Simulation summary

Within DFT (PBEsol), Pt3Si2Zn3 (Pmmm, no. 47) is found to have a volume per atom of 14.0 A^3/atom.

Within PBE+D3(BJ), Bi2S3Sb2Te3 (Cm, no. 8) (-2% biaxial strain in the (010) plane) is found to have an a-axis lattice constant of 19.10 Å, a unit-cell parameter b of 4.190 Å, a c lattice constant of 7.000 Å, a D_calc of 6.817 g/cm^3, a mean nearest-neighbour distance of 2.803 Å and a minimum first-shell distance around Sb of 2.642 Å.

GeSiSn2 (R3m, no. 160) was studied in r2SCAN+rVV10, where its N(E) within ~0.2 eV of EF equals 0.149 states/eV per atom.

Within DFT (r2SCAN), Cl6Rb2W (Fm-3m, no. 225) is found to have a volume per atom of 27.4 A^3/atom. As measured, it has a volume of 27.42 Å³/atom (293 K, diffraction).

AlO3Sc (R32, no. 155) (+1.5% biaxial strain in the (10-10) plane) was studied in DFT (PBE), where its strain-induced change in total energy equals 4.783 meV/atom and its mean biaxial stress (tension positive) equals 5.096 GPa.

Within PBE+U, CoNiO10Zn8 (Cm, no. 8) is found to have a net magnetic moment μ of 0.05 μ_B/atom.

Fe4N (Pm-3m, no. 221) (on the lattice of V4N) was studied in WC, where its net magnetic moment μ equals 2.06 μ_B/atom. When unstrained Fe4N (Pm-3m) is measured, the saturation moment per atom is 1.78 μB (0 K, absolute saturation).

Within PET-MAD-S 1.6 (machine-learned potential), Ca2FN (P-3m1, no. 164) is found to have a bulk modulus B0 of 72 GPa.

Within SevenNet-0 (machine-learned potential), MoN3Zr2 (P-3m1, no. 164) is found to have a volume per atom of 11.5 A^3/atom.

Within HSE06@PBE, Au3Rb3Sb2 (R-3m, no. 166) (-0.75% uniaxial strain along [0001]) is found to have a calculated energy band gap of 1.65 eV.

Within DFT (PBE), an ultrathin sheet of BiGeInSe4 is found to have a mean nearest-neighbour distance of 2.766 Å, a vertical height h between the lowest and highest atoms of 10.40 Å, an a-axis lattice constant of 4.037 Å and an avg. 1NN shell distance (Se site) of 2.919 Å.

C4Cr5Sr2 (C2/m, no. 12) was studied in DFT (PBE), where its volume per atom equals 12.7 A^3/atom.

RuSi2 (Fm-3m, no. 225) (on the lattice of CoSi2) was studied in SCAN, where its N(E) within ~0.2 eV of EF equals 0.550 states/eV per atom and its Fermi-surface average of vF equals 6.932 10⁵ m/s.

Within PBE0@PBE, TaNbO5 (I4mm) is found to have a calculated energy band gap of 3.83 eV.

KLaSn2O6 (P4/mmm) (+1.6% biaxial strain in the (001) plane) was studied in DFT (r2SCAN), where its volume per atom equals 13.7 A^3/atom.

RhAl3 (Pm-3m) was studied in DFT (r2SCAN), where its N(E) within ~0.2 eV of EF equals 0.283 states/eV per atom.